DFT results

| Crystal | Space group | System | Method | Remark | Result | measured |
|---|---|---|---|---|---|---|
| GaAlO3 | P2/m | - | SCAN0 | - | calculated band gap 5.2 eV | GaAlO3 (alloy, R-3c): band gap 6.45 eV (film, XPS energy-loss onset) |
| B6NP4As | P3m1 | at 10 GPa | HSE | - | calculated smallest direct gap 1.196 eV | - |
| Bi2Si3O9 | P63/m | - | SevenNet-0+D3(BJ) (machine-learned potential) | - | V/N 14 Å3/atom | - |
| Pd4InSn2Sb | I4/mmm | - | HSE | doubtful | DOS near EF (about ±0.2 eV) 0.472 states/eV per atom | - |
| 4H-Ge | - | - | LDA | - | V/N 23 Å3/atom | Ge (Fd-3m): volume 22.63 Å³/atom (diffraction) |
| Nb2Sn3S10 | C2/m | - | HSE06+D3(BJ) | - | average electron effective mass 0.61 m0 | - |
| ScTiPbN | P-3m1 | P-3m1 order with 17% unlike pairs | r²SCAN | - | enthalpy of formation -1.2 eV per atom | - |
| Ca4SbBr5 | C2/m | - | GGA-PBEsol | doubtful | static relative permittivity 8 | - |
| Hf2IrSi2 | P4/mbm | +1.5% shear strain between [100] and [001] | r²SCAN | - | mean NN distance 2.510 Å; smallest first-neighbour distance of hafnium 2.692 Å; longest Hf bond length in the first coordination shell 3.272 Å | - |
| Ta5Rh | Cmmm | +2% uniaxial strain along [100] | r²SCAN | - | longest Ta bond length in the first coordination shell 3.342 Å; avg. transverse strain εT -0.751 % | - |
| B2 MnPd | Pm-3m | -2.4% biaxial strain in the (001) plane | PBEsol+SOC | not the ground state | net magnetic moment μ 2.2 Bohr magnetons per atom | - |
| half-Heusler TiNiGe | F-43m | +1.6% uniaxial strain along [111] | SevenNet-l3i5 (machine-learned potential) | - | E_strained − E_unstrained 1.645 meV/atom; stress along the uniaxial loading direction (positive for tension) 2.245 GPa | - |